DFT results

Within r2SCAN+rVV10, La<sub>2</sub>O<sub>2</sub>(O<sub>2</sub>) (P-1) is found to have a static relative permittivity of 12.

Within DFT (r2SCAN), ScSb(BO<sub>3</sub>)<sub>2</sub> (R-3) is found to have a calculated smallest direct gap of 3.52 eV.

corundum-type Mg<sub>4</sub>Nb<sub>2</sub>O<sub>9</sub> was studied in DFT (r2SCAN), where its highest principal lattice thermal conductivity (LTC) at 300 K from an r2SCAN phonon BTE calculation equals 7.77 W/m-K.

tetragonal γ-LiAlO<sub>2</sub> was studied in DFT (r2SCAN), where its formation energy equals -3.0 eV per atom. Experimentally, LiAlO2 (P41212) has a formation enthalpy of -1190 kJ/mol (298 K, Kubaschewski's thermochemical tables).

HgZn<sub>2</sub>SbI<sub>3</sub> (Pmm2) was studied in DD-r2SCANH with spin-orbit coupling, where its smallest vertical gap relative to the band gap E<sub>g</sub>, both from DD-r2SCANH equals 0.02 eV.

Within derived from AMSET without the carriers' screening of phonons (r2SCAN's bands fitted to HSE06's, with spin-orbit coupling), and from the phonons' Boltzmann equation (r2SCAN), Y<sub>3</sub>AgCuAuTe<sub>6</sub> (P3) (temperature: 300) is found to have a p-type zT_max at 900 K with κ<sub>lat</sub> extrapolated from 300 K of 1.79.

The (0001) surface of Bi2Te2Se (R-3m) was studied in r2SCAN+rVV10, where its ionization potential (IP) equals 5.4 eV.

HfSiO<sub>4</sub> (P6<sub>4</sub>22) was studied in PBE0 (remark: without LO-TO splitting), where its top zone-centre optical mode equals 1126 1/cm. When HfSiO4 (I41/amd) is measured, the highest zone-centre phonon is 1018 cm⁻¹ (Raman spectroscopy).